{"formula": "SiS₂", "case": "nanosheet", "xc": "HSE06+D3", "CBM depth below vacuum [eV]": 4.71}
{"formula": "tetragonal Ti₂Cu₃", "sg": "No. 139", "xc": "HSE06", "remark": "doubtful", "formation energy from the elements [eV per atom]": -0.06, "measured": "formation enthalpy = -0.09701 eV/atom (calorimetry)"}
{"formula": "monoclinic Ca₂Mg₄Se₃S₃", "sg": "No. 10", "case": "1:1 superlattice", "xc": "PBEsol", "mh* (harmonic average over directions) [m_0]": 0.429}
{"formula": "hexagonal Cr₃N", "sg": "No. 182", "xc": "PBEsol", "cell length a [Å]": 4.614, "c [Å]": 4.288, "crystal density [g cm⁻³]": 7.141, "mean nearest-neighbour distance [Å]": 1.893, "average bond length from Cr to its 2 closest atoms [Å]": 1.893}
{"formula": "monoclinic Ti₂CdAu", "sg": "No. 11", "case": "4:4 superlattice", "xc": "MACE-MPA-0 (machine-learned potential)", "average volume per atom [A^3/atom]": 17.8}
{"formula": "tetragonal ZrRu₂Si₂", "sg": "No. 139", "xc": "AM05", "calculated band gap [eV]": 0.00}
{"formula": "orthorhombic RbKNb₂O₆", "sg": "No. 38", "case": "1:1 superlattice", "xc": "HSE06", "electron effective mass m* [m_0]": 0.58}
{"formula": "hexagonal Ag₂CuNiIn₄", "sg": "No. 187", "case": "1:1 superlattice", "xc": "HSE12", "remark": "doubtful: the k-mesh, or the interpolation on it, may be too coarse", "D(E) averaged from about 0.4 eV below to about 0.4 eV above EF [states/eV per atom]": 0.287}
{"formula": "Hf4Fe3Ir", "sg": "P4/mmm", "xc": "HSE06", "remark": "doubtful", "average volume per atom [A^3/atom]": 17.3}
{"formula": "CuAu-ordered Al₀.₅Ga₀.₅N", "case": "1:1 superlattice", "xc": "PBEsol", "crystal density [g cm⁻³]": 4.744, "mean nearest-neighbour distance [Å]": 1.908, "cell length a [Å]": 3.142, "c [Å]": 4.423, "average bond length from Ga to its 4 closest atoms [Å]": 1.948, "average bond length from Al to its 4 closest atoms [Å]": 1.895}
{"formula": "monoclinic HfTiWAl₂Ga", "sg": "No. 8", "case": "1:1 superlattice", "xc": "PET-OMat-S (machine-learned potential)", "Debye temperature derived from elastic moduli [K]": 390.3}
{"formula": "tetragonal TaNbNi₃", "sg": "No. 99", "case": "1:1 superlattice", "xc": "LDA", "D(E) averaged from about 0.4 eV below to about 0.4 eV above EF [states/eV per atom]": 0.613}